DFT results

Q: What does HSE06@PBE give for a (10-10)-oriented wurtzite GaP surface (6.6 Å film)?
A: The electron affinity is 3.53 eV.
Measurements on GaP (cubic, F-43m) find an electron affinity of 4 eV.

Task: estimate the LAK result for the (010) surface of SiGeO4 (space group Cmmm) (9.3 Å film).
Answer: electron affinity 5.41 eV

Task: estimate the DFT-PBEsol result for a (100)-oriented AlN3Sc2 surface (space group Cmc2_1, orthorhombic) (10.6 Å film).
Answer: electron affinity 1.86 eV

Task: estimate the DFT-PBE result for a (11-20)-oriented CuPt-ordered GaInSb2 surface (6.8 Å film).
Answer: electron affinity 4.43 eV

Q: What does B3LYP give for the (100) surface of HfTiO4 (space group C2/m) (12.2 Å film)?
A: The electron affinity is 2.81 eV.

Q: What does DFT-PBEsol give for a thin film exposing the (10-10) face of SZn (about 10 Å thick)?
A: The electron affinity is 3.70 eV.

Q: What does r²SCAN+D3(BJ) give for a free-standing 2D crystal of CdPSe3 (space group R-3, rhombohedral) (2 layers)?
A: The electron affinity is 4.15 eV.

Q: What does DFT (LDA) give for a free-standing 2D crystal of Cd2Cl6Hg (space group C2/m, monoclinic) (1 layer)?
A: The electron affinity is 4.83 eV.

Q: What does DFT-PBEsol give for a (110)-oriented zircon-type BO4Ta surface (6.6 Å film)?
A: The electron affinity is 4.65 eV.

Q: What does DFT-PBEsol give for the (010) surface of HfSnO4 (space group Cmmm) (13.8 Å film)?
A: The electron affinity is 5.72 eV.

Task: estimate the DFT (LDA) result for a free-standing 2D crystal of α-SeSn (3 layers).
Answer: electron affinity 3.95 eV
Measurements on SeSn (orthorhombic (GeS-type, Pnma)) find an electron affinity of 4.03 eV ((100) face, photoemission plus optical absorption).

Q: What does DFT-PBE give for a (0001)-oriented O3Sc2 surface (space group R-3c, rhombohedral) (9.4 Å film)?
A: The electron affinity is 3.88 eV.

Task: estimate the DFT-PBE result for the (11-20) surface of InGa2Al2As5 (space group R3m) (6.2 Å film).
Answer: electron affinity 4.74 eV

Task: estimate the DFT-r2SCAN result for a sheet of Sb2S3.
Answer: electron affinity 4.66 eV

Q: What does DFT-HSE06 give for a free-standing 2D crystal of HfPt3Se4Te4 (space group P3m1, trigonal) (2 layers) (remark: doubtful)?
A: The electron affinity is 5.33 eV.

Q: What does DFT (LDA) give for a free-standing 2D crystal of MoSTe (space group Cm, monoclinic) (3 layers) (remark: doubtful)?
A: The electron affinity is 4.30 eV.

Task: estimate the rev-vdW-DF2 result for a free-standing 2D crystal of r-BN (space group R3m, rhombohedral) (2 layers) (remark: doubtful).
Answer: electron affinity 1.52 eV
In experiments on BN (cubic, F-43m), the electron affinity is -0.3 eV.

Q: What does DFT-PBE give for a (110)-oriented surface of anatase (O2Ti) (5.3 Å film)?
A: The electron affinity is 4.33 eV.
Experiment gives O2Ti (anatase, I41/amd) an electron affinity of 3.9 eV.

Q: What does DFT-PBE give for a (001)-oriented NaCl-type BrNa surface (9.1 Å film)?
A: The electron affinity is 2.20 eV.
Measurements on BrNa (Fm-3m) find an electron affinity of 0.4 eV (experimental parameter quoted from the review by Poole et al.).

Q: What does DFT (LDA) give for a (001)-oriented FeO3Si surface (space group C2/c, monoclinic) (9.9 Å film)?
A: The electron affinity is 5.26 eV.

Task: estimate the DFT-PBEsol result for a (010)-oriented CaH4Sr surface (space group Pmc2_1, orthorhombic) (20.8 Å film).
Answer: electron affinity 1.10 eV

Q: What does DFT-r2SCAN give for a (001)-oriented pyrite-type RuS2 surface (space group Pa-3, cubic) (11.2 Å film)?
A: The electron affinity is 4.06 eV.

Task: estimate the DFT-PBE result for a (010)-oriented Al2AsGaP2 surface (space group Imm2, orthorhombic) (11.7 Å film).
Answer: electron affinity 4.33 eV

Q: What does DFT-PBEsol give for a (100)-oriented Ca4OP2 surface (space group I4/mmm, tetragonal) (11.3 Å film)?
A: The electron affinity is 2.72 eV.

Q: What does DFT (LDA) give for the (100) surface of InGaAlAs3 (space group Imm2) (8.2 Å film)?
A: The electron affinity is 4.14 eV.

Q: What does DFT (LDA) give for a thin film exposing the (110) face of AlAs (about 12 Å thick)?
A: The electron affinity is 4.37 eV.

Q: What does SCAN give for a sheet of Ge2Sb4Se3Te5 (remark: doubtful)?
A: The electron affinity is 5.19 eV.

Q: What does DFT-PBEsol give for a (10-10)-oriented 2H-AlP surface (13.4 Å film)?
A: The electron affinity is 4.05 eV.

Task: estimate the HSEsol result for a (100)-oriented Ge3Si2Sn surface (space group I-4m2, tetragonal) (4.1 Å film, hydrogen-capped).
Answer: electron affinity 3.08 eV

Q: What does DFT-PBEsol give for a (100)-oriented As2Ga2InP surface (space group Imm2, orthorhombic) (8.1 Å film)?
A: The electron affinity is 4.03 eV.

Q: What does PBEsol+D3 give for a sheet of Al2SeS (space group R3m) (2 layers) (remark: doubtful)?
A: The electron affinity is 4.56 eV.

Task: estimate the DFT-HSE06 result for a (11-20)-oriented InN surface (8.8 Å film).
Answer: electron affinity 4.74 eV
In experiments on InN (P63mc), the electron affinity is 5.8 eV.